crystal & space group & case & method & remark & result & measured \\
\hline
SnSi2O6 & C222 & - & r2SCAN meta-GGA & - & CBM effective mass 0.62 m₀ & - \\
Si$_{7}$Ge$_{4}$Sn$_{3}$ & Cm & - & PET-OMat-S (machine-learned potential) & - & Voigt–Reuss–Hill shear modulus 41.57 GPa; isotropic Young's modulus in the Voigt–Reuss–Hill (VRH) scheme 102.0 GPa; VRH Poisson's ratio 0.227; theoretical Vickers hardness (H$_{v}$, empirical model) 6.278 GPa; isotropic aggregate V$_{P}$ 5.343 km/s; transverse wave speed c$_{T}$ in a polycrystalline solid 3.177 km/s & - \\
brookite TiO$_{2}$ & - & - & GGA-PBEsol & - & volume 10.7 A^3/atom & volume = 10.72 Å³/atom (diffraction) \\
hcp Mg & P6$_{3}$/mmc & uniaxial [11$\bar{2}$0] strain of +0.75% & DFT-LDA & - & volume 21.6 A^3/atom & unstrained Mg (P63/mmc): volume = 23.24 Å³/atom (diffraction) \\
Bi$_{2}$S$_{3}$ (bismuth sulfide) & - & atomically thin sheet & HSE06@PBE & - & conduction band minimum below the vacuum level 5.06 eV & - \\
ordered Hf$_{0.5}$Zr$_{0.5}$O$_{2}$ & I4$_{1}$/a & uniaxial [001] strain of +0.5% & SevenNet-l3i5 (machine-learned potential) & - & volume 11.6 A^3/atom & - \\
ZrMoN$_{2}$ (zirconium molybdenum nitride) & P$\bar{6}$m2 & - & PET-MAD-S 1.6 (machine-learned potential) & - & wavenumber of the lowest-lying optical phonon at the Brillouin zone centre (negative if imaginary) 147.6 1/cm & - \\
intermetallic ZnIn & Pm$\bar{3}$m & - & PET-MAD-S 1.6 (machine-learned potential) & - & second-order elastic constant C$_{11}$ 53.09 GPa; second-order elastic constant C$_{12}$ 65.32 GPa; second-order elastic constant C$_{44}$ 4.17 GPa & - \\
L10 FeNi & - & - & GGA-PBE & - & total magnetic moment per atom 1.63 μB/atom & Fe0.5Ni0.5 (alloy, Fm-3m): saturation moment per atom = 1.56 μB (single crystal, 300 K, disordered, volume magnetization) \\
LiAgCl2 & Pmn21 & - & GGA-PBE & - & calculated band gap 2.39 eV & - \\
ordered Sn$_{0.5}$Si$_{0.5}$O$_{2}$ & F$\bar{4}$3m & - & GGA-PBE & - & VRH Poisson's ratio 0.402; isotropic aggregate V$_{P}$ 7.210 km/s; transverse wave speed c$_{T}$ in a polycrystalline solid 2.915 km/s; Debye characteristic temperature from elastic data 346.5 K & - \\
O3-type CrNaS$_{2}$ & - & (0001) in-plane biaxial strain of -2% & GGA-PBEsol & without LO-TO splitting & top zone-centre optical mode 331 1/cm & - \\
Ti3V2Ge3 & P63/mcm & +0.8% uniaxial strain along [0001] & r2SCAN meta-GGA & - & volume 15.1 A^3/atom & - \\
intermetallic CoAl$_{5}$ & P2/m & - & GGA-PBE & - & density of electronic states g(E) within roughly 0.2 eV on either side of the Fermi level 0.381 states/eV per atom & - \\
rocksalt VN & Fm$\bar{3}$m & - & GGA-PBEsol & - & bulk modulus 345 GPa & VN (Fm-3m): bulk modulus = 268 GPa (single crystal, film, Voigt-Reuss-Hill average of measured single-crystal elastic constants) \\
Rb$_{2}$Pd$_{3}$Se$_{4}$ (rubidium palladium selenide) & Fddd & - & GGA-PBEsol & - & volume 26.3 A^3/atom & - \\
wurtzite CdTe & P63mc & - & PBE0@PBE & - & calculated band gap 1.99 eV & CdTe (P63mc): band gap = 1.47 eV (film, UV-Vis absorption) \\
rutile NbO$_{2}$ & - & - & GGA-PBE & - & lattice constant a 4.961 Å; c-axis length 2.917 Å; calculated density 5.779 g/cc; average nearest-neighbor distance 2.029 Å & a = 4.846, c = 3.031 Å (rutile, high-temperature form), density = 5.9 g/cm³ (rutile type) \\
TiGe$_{3}$O$_{8}$ & Cmmm & constrained to the TiSi$_{3}$O$_{8}$ lattice & GGA-PBEsol & without LO-TO splitting & top zone-centre optical mode 977 1/cm & - \\
TlCl & Cmcm & -0.5% biaxial strain in the (100) plane & GGA-PBEsol & - & low-frequency dielectric constant 22.3 & unstrained TlCl (CsCl type (B2), Pm-3m): static permittivity = 32 (at 0.5-1 MHz) \\
RuCo2NiSi8 & Cm & - & optB88-vdW & - & volume 13.6 A^3/atom & - \\
intermetallic La$_{3}$Al & Pm$\bar{3}$m & - & GGA-PBEsol & - & volume 29.2 A^3/atom & - \\
ordered HgTe$_{0.5}$S$_{0.5}$ & R$\bar{3}$m & - & GGA-PBE & - & volume 25.3 A^3/atom & - \\
intermetallic Mn$_{2}$FeCo & Pmm2 & - & MACE-MPA-0 (machine-learned potential) & without LO-TO splitting & top zone-centre optical mode 226 1/cm & - \\
GaAl$_{2}$Sb$_{3}$ (gallium aluminum antimonide) & P3m1 & (10$\bar{1}$0) in-plane biaxial strain of +2.4% & HSE03 & - & calculated direct band gap 0.833 eV & - \\
Al$_{3}$BSb$_{4}$ & P$\bar{4}$3m & uniaxial [001] strain of -1% & SevenNet-0 (machine-learned potential) & - & volume 26.6 A^3/atom & - \\
SbVAs2Cl2 & P-6m2 & - & PBE+D3(BJ) & - & largest local magnetic moment (spin contribution) 0.727 μ_B & - \\
AlB2-type Zn$_{2}$Sc & - & 3 GPa & r2SCAN meta-GGA & - & lattice constant a 4.273 Å; c-axis length 3.138 Å; calculated density 5.881 g/cc; average nearest-neighbor distance 2.619 Å; Zn-site bond length averaged over the 11 nearest neighbours 2.838 Å & - \\
Ga & Cmce & -1.5% biaxial strain in the (001) plane & BLYP & - & density of electronic states g(E) within roughly 0.2 eV on either side of the Fermi level 0.257 states/eV per atom; elastic strain energy 2.337 meV/atom; avg. in-plane stress (+ = tension) -1.048 GPa & - \\
HfTi$_{2}$IrSi$_{4}$ (hafnium titanium iridium silicide) & Pm & (001) in-plane biaxial strain of -1.2% & r2SCAN meta-GGA & - & density of electronic states g(E) within roughly 0.2 eV on either side of the Fermi level 0.456 states/eV per atom; elastic strain energy 3.183 meV/atom; avg. in-plane stress (+ = tension) -2.663 GPa & - \\
LuNbO$_{4}$ (lutetium niobium oxide) & P$\bar{4}$m2 & 7.5 GPa & PET-OMat-S (machine-learned potential) & - & volume 11.0 A^3/atom & - \\
rocksalt NaF & Fm$\bar{3}$m & - & GGA-PBE & - & volume 12.9 A^3/atom & volume = 12.49 Å³/atom (341 K, diffraction) \\